First-principles data

At the mBJ level, AuSbO4 (I-4) (remark: doubtful) shows a mean electron effective mass of 2.53 m_e.
According to PBEsol, AgHfSc2 (P4/mmm) has a formation energy of -0.14 eV/atom.
At the PBEsol level, ordered Mg0.2Cd0.6Hg0.2Se (R3m) shows a shear modulus (Hill average) of 15.07 GPa, a Young's modulus (Hill average) of 41.14 GPa, an elastic constant C11 of 76.32 GPa, an elastic constant C12 of 41.02 GPa and an elastic constant C13 of 35.85 GPa.
At the r²SCAN+D3(BJ) level, HgCs2Te2 (I4/mmm) shows a calculated band gap of 1.92 eV.
At the PET-MAD-S 1.6 (machine-learned potential) level, Au2NaAg5 (Cmmm) shows an elastic Debye temperature of 204.9 K.
At the DD-r²SCANH level, MgCN2 (R-3m) (-3% [11-20] uniaxial strain, lateral dimensions fixed) shows a calculated smallest direct gap of 7.329 eV.
At the LAK level, pyrite-type PbO2 (Pa-3) shows a volume of 13.4 Å³/atom. Measurements on PbO2 (P42/mnm) find a volume of 13.88 Å³/atom (diffraction).
At the mBEEF level, Ti4CP2N (P-3m1) shows a formation energy of -1.27 eV/atom.